Compound; Theory; Remark; Net moment [μB per atom]; expt.
calcite-type vanadium borate; DFT-PBEsol; -; 0.4; net moment 0.362 μB/atom (from static magnetisation)
A15 Cr3Ga; r²SCANh; in its own antiferromagnetic order; 0.0; -